DFT results

At the BEEF-vdW level, tetragonal ScZr2Al (P4/mmm, tetragonal) shows a volume of 21.5 Å3/atom. At the r2SCAN+rVV10 level, CdSnBr6 (R-3) shows a volume of 29.1 Å3/atom. In the lab, AgCNS (C2/c) shows a volume of 17.71 Å³/atom (diffraction). At the HSE level, AgCNS (Cm) shows a volume of 23.6 Å3/atom. When PdO (P42/mmc) is measured, the volume is 12.23 Å³/atom (diffraction). At the GGA-PBEsol level, tetragonal palladium oxide shows a volume of 12.3 Å3/atom.